DFT results

Within DFT-r2SCAN, Ag3SiI2F6 (space group No. 12) is found to have an average volume per atom of 18 A^3/atom.
Within DFT-r2SCAN, La3Ni13B2 (space group No. 191) is found to have an average volume per atom of 13 A^3/atom.
Within DFT-r2SCAN, ZrPdAl (space group P-62c) is found to have an average volume per atom of 18 A^3/atom.
La2Pd4CuGa3 (space group No. 115) was studied in DFT-r2SCAN, where its average volume per atom equals 19 A^3/atom.
Y2InAs (space group R-3m) was studied in r2SCAN+rVV10, where its average volume per atom equals 27 A^3/atom.
Within DFT-r2SCAN, SrZn2In5 (space group No. 71) is found to have an average volume per atom of 25 A^3/atom.
Within DFT-r2SCAN, Rb3BaBi(P2O7)2 (space group No. 4) is found to have an average volume per atom of 17 A^3/atom. When it is measured, the volume is 16.76 Å³/atom (273 K, diffraction).
RbTlTe (space group Pnma) was studied in r2SCAN+rVV10, where its average volume per atom equals 39 A^3/atom.
C12H8CuN4O2 (space group No. 2) was studied in r2SCAN+rVV10, where its average volume per atom equals 10 A^3/atom.
Within DFT-r2SCAN, CsPb2GaF8 (space group No. 2) is found to have an average volume per atom of 17 A^3/atom.
CoPt4 (space group No. 139) was studied in DFT-r2SCAN, where its average volume per atom equals 15 A^3/atom.
Within DFT-r2SCAN, Sr4Ca3Zn (space group P4/mmm) is found to have an average volume per atom of 44 A^3/atom.
Within DFT-r2SCAN, Sc2ZrCoCu2Al3 (space group No. 38) is found to have an average volume per atom of 16 A^3/atom.
K2HgZn2Br6 (space group No. 2) was studied in r2SCAN+rVV10, where its average volume per atom equals 32 A^3/atom.
MgAg14Ga (space group No. 38) was studied in DFT-r2SCAN, where its average volume per atom equals 17 A^3/atom.
Within DFT-r2SCAN, La2PtGa (space group No. 11) is found to have an average volume per atom of 27 A^3/atom.
AgSbF6 (space group No. 225) was studied in DFT-r2SCAN, where its average volume per atom equals 20 A^3/atom. Experiment gives AgSbF6 (Ia-3) a volume of 14.70 Å³/atom (diffraction).
Within DFT-r2SCAN, La3Ni3Sn (space group P63/m) is found to have an average volume per atom of 25 A^3/atom.
Within r2SCAN+rVV10, Rb2NpCl8 (space group No. 2) is found to have an average volume per atom of 31 A^3/atom.
TiNbVMo (space group No. 216) was studied in DFT-r2SCAN, where its average volume per atom equals 16 A^3/atom.
Within DFT-r2SCAN, Ti2MoGe2 (space group No. 127) is found to have an average volume per atom of 16 A^3/atom.
Within r2SCAN+rVV10, VTeSe4 (space group P-1) is found to have an average volume per atom of 25 A^3/atom.
CaMo5O8 (space group No. 14) was studied in r2SCAN+U, where its average volume per atom equals 13 A^3/atom.
Within DFT-r2SCAN, YTiP (space group No. 129) is found to have an average volume per atom of 19 A^3/atom.